Computed values

ZnFe₂O₄ (zinc ferrite) (I4₁/amd), Co atom occupying a Fe lattice site (Co_Fe), 1/8 substitution by PBEsol+U → net spin moment of the cell 1 μB, largest spin moment on one atom 4.214 μB
Fe₃C (iron carbide) (R-3c) by PBEsol → volume 9.6 Å³/atom; vs observed: Fe3C (Pnma): volume 9.67 Å³/atom (140 K, diffraction)
W₃MoSe₄Te₄ (Pm), As atom occupying a Te lattice site (As_Te) (site 3 of 4), 1/8 substitution by r²SCAN+rVV10+SOC (remark: doubtful: it includes the strain energy of another functional's geometry) → substitution energy 0.61 eV
SnPtS₂Se₂ (Pm), sheet, 3 layers thick by PBE+D3(BJ) (remark: doubtful) → ionization energy 5.97 eV
Cs₂PdBr₄ (cesium tetrabromopalladate(II)) (P4/mmm) by PBEsol → calculated widest gap near the Fermi level 1.504 eV, calculated gap between filled and empty levels 1.432 eV
SnMoS2Se2 (Cm), sheet, 1 layer by PBE+D3(BJ) → cleavage energy 0.51 J/m2
AgCuBr₂ (R3m) by PBE (remark: without LO-TO splitting) → top optical phonon 153 cm-1
matlockite-type BaFCl (P4/nmm) by PBE → lattice constant a 4.431 Å, lattice constant c 7.328 Å, density 4.427 g/cm³, mean distance to the nearest neighbour 2.864 Å, mean distance from Ba to its 4 nearest neighbours 2.674 Å; vs observed: a = 4.416, c = 7.248 Å (diffraction), density 4.51 g/cm³ (tetragonal, 291 K)
SiO₂ (silica), (001) film, ~9 Å thick by PBE → electron affinity 4.57 eV
TiMoPt₂Ni₂ (Cm), (010) face, t_film = 4.1 Å by LDA → density of states within about 0.2 eV of the Fermi level 1.221 states/eV per atom
Sn₃S₂Se₄ (R3), sheet, 1 ML by PBE+D3(BJ) (remark: doubtful) → ionization energy 6.21 eV
Ti3Nb (I4/mmm), (100) surface, 8.0 Å film by PBE → density of states within about 0.2 eV of the Fermi level 1.954 states/eV per atom
Li₂CN₂ (lithium cyanamide) (I4/mmm), (100) face, t_film = 5.6 Å by PBE0@PBE → electron affinity 0.98 eV
Hg2SiO4 (Fddd) by HSE06 → calculated band gap 2.93 eV
In₂Te₅ (diindium pentatelluride) (I4/m) by PBE0@PBE → calculated band gap 2.00 eV
Co₉S₈ (nonacobalt octasulfide) (I4/mmm) by PBEsol → density of states within about 0.4 eV of the Fermi level 0.397 states/eV per atom